Computed values

We ran revTPSS on cubic cobalt diselenide (space group No. 205) and found that its V/N is 16 Å³ per atom. Experimentally, CoSe2 (Pa-3) has a volume of 16.76 Å³/atom (diffraction).